| compound | symmetry | experiment | theory | bulk modulus B0 [GPa] |
|---|---|---|---|---|
| beta-gallium selenide | P63/mmc, no. 194 | GaSe (P-6m2): bulk modulus = 34 GPa (give or take 2, by compression) | DFT-LDA | 32 |
| AgO4I | I-42m, no. 121 | - | revPBE+D3(BJ) | 35 |
| Li3Pb | Fm-3m, no. 225 | - | r2SCAN meta-GGA | 27 |
| ScAlO3 (scandium aluminate) | C2/m, no. 12 | ScAlO3 (GdFeO3-type perovskite, Pnma): bulk modulus = 218 GPa (isothermal, from high-pressure compression) | MACE-MPA-0 (machine-learned potential) | 160 |
| ordered Mg0.5Zn0.5Sn2O5 | Amm2, no. 38 | - | r2SCAN meta-GGA | 156 |
| Si2CGe | P-4m2, no. 115 | - | DFT-LDA | 130 |
| Li3TaSe2Te2 | Cmm2, no. 35 | - | PET-OMat-S (machine-learned potential) | 9 |
| ordered Cd0.5Hg0.5S0.75Se0.25 | P3m1, no. 156 | - | MACE-MPA-0 (machine-learned potential) | 46 |
| TaAs (tantalum arsenide) | I41md, no. 109 | - | DFT (PBE) | 176 |
| WVN2 | P3m1, no. 156 | - | MACE-MPA-0 (machine-learned potential) | 219 |
| LiBiO3 (lithium bismuthate) | R-3c, no. 167 | - | MACE-MPA-0 (machine-learned potential) | 105 |
| brucite (MgH2O2) | - | bulk modulus = 46 GPa (Brillouin scattering) | rev-vdW-DF2 | 55 |
| ordered In0.6Al0.4As | Cm, no. 8 | - | SevenNet-0 (machine-learned potential) | 50 |
| KTiHf2O6 | Fm-3m | - | MACE-MPA-0 (machine-learned potential) | 160 |
| ScCu2GaO4 | P-3m1, no. 164 | - | SevenNet-l3i5+D3(BJ) (machine-learned potential) | 155 |
| SnSi5C6 | P3m1, no. 156 | - | DFT (PBE) | 192 |
| B3P2As | Cmc21, no. 36 | - | GFN1-xTB (tight binding) | 159 |
| Cr2CoGa | Fm-3m, no. 225 | - | PET-OMat-S (machine-learned potential) | 158 |
| ordered Ta0.5Nb0.5P | Imm2, no. 44 | - | r2SCAN meta-GGA | 204 |
| MnFeSb | P4/nmm, no. 129 | - | PET-OMat-S (machine-learned potential) | 86 |
| InGa2AlS6 | R3 | - | MACE-MPA-0 (machine-learned potential) | 82 |
| K2WCl6 (potassium hexachlorotungstate(IV)) | Fm-3m, no. 225 | - | DFT (PBEsol) | 17 |
| rocksalt indium nitride | Fm-3m, no. 225 | bulk modulus = 170 GPa (rocksalt) | DFT (PBE) | 162 |
| Cd2STe | P-4m2 | - | DFT-LDA | 54 |